crystal	symmetry	system	method	V/N [A^3/atom]	lab value
lanthanum copper oxide (La₄Cu₂O)	I4/mmm, No. 139	-	WC	24.7	-
Mg2BN2Cl	C2/c	-	PBEsol0	14.6	Mg2BN2Cl (Pbca): volume 14.26 Å³/atom (diffraction)
Al5P3As2	Cm	at 2 GPa	MACE-MPA-0 (machine-learned potential)	21.2	-
SrVZnF6	P312	-	HSE06 hybrid DFT	14.7	-
Ni₂PtPdGeSi	P4mm, No. 99	[110] axis strained uniaxially by -0.8%	DFT (PBEsol)	12.8	-
In2Al2AsSb3	P3m1	-	LC-ωPBE	28.9	-
diamond-cubic germanium	-	-	DFT (PBEsol)	22.9	volume 22.63 Å³/atom (298 K, diffraction)
barium strontium tin oxide (Ba₂SrSnO)	P4/mmm, No. 123	-	DFT (PBEsol)	29.8	-
Ni₂AuCd intermetallic	P4/mmm, No. 123	-	rSCAN	14.3	-
RbK2LuBr6	R3	-	optB88-vdW	38.0	-
strontium silver copper sulfide (Sr₂AgCuS₄)	C2/m, No. 12	-	r²SCAN0+SOC	23.9	-
strontium silver silicide (SrAgSi₃)	I4mm, No. 107	+2.4% isotropic strain within the (110) plane	r2SCAN meta-GGA	20.3	-
AlGa₃PAs₃	Amm2, No. 38	+1.5% isotropic strain within the (001) plane	PBEsol+D3(BJ)	22.1	-
magnesium cadmium zinc telluride (Mg₂CdZn₃Te₆)	P3m1, No. 156	+2.4% isotropic strain within the (0001) plane	DFT (PBEsol)	31.6	-
Zr₂N₂Te	P6₃/mmc, No. 194	-1% isotropic strain within the (0001) plane	r²SCAN+rVV10	16.4	-
SrBa₂NSb	P4/mmm, No. 123	-	r2SCAN meta-GGA	31.7	-
MgRuGa	Cmcm	-	WC	15.8	-
WPt intermetallic	Pmma, No. 51	-	vdW-DF2	16.7	-
wurtzite ZnO	P63mc	+1.2% biaxial strain in the (10-10) plane	rigid-ion Morse (force field)	11.7	unstrained ZnO (P63mc): volume 11.90 Å³/atom (298 K, diffraction)
MnK₂Cl₅Br	I4mm, No. 107	-	r²SCAN0	26.2	-
SrTa₂O₆ (strontium metatantalate)	P-31m, No. 162	-	optB86b-vdW	14.4	SrTa2O6 (Pnma): volume 13.12 Å³/atom (diffraction)
HgBe3S2Te2	R3m	-	PET-OMat-S (machine-learned potential)	23.7	-
barium magnesium oxide (Ba₃MgO₄)	P6₃/mmc, No. 194	-	r2SCAN meta-GGA	18.6	-
AlGaIn₂P₃Sb	Cm, No. 8	-	OFR2	24.7	-